Computed values

Crystal & Symmetry & Functional & Remark & ω_max(Γ) [1/cm] & lab value \\
\hline
Ga₂Si₂O₇ & No. 2 & HSE06 & without LO-TO splitting & 1159 & - \\
beta-VTeO4 & P21/c & r2SCAN & without LO-TO splitting & 941 & - \\
CaFe2O4-type MgAl₂O₄ & - & r2SCAN & without LO-TO splitting & 865 & MgAl2O4 (cubic spinel, Fd-3m): highest zone-centre phonon = 768 cm⁻¹ (single crystal, confocal Raman) \\
Cu₃ScS₃ & No. 148 & r2SCAN & without LO-TO splitting & 334 & - \\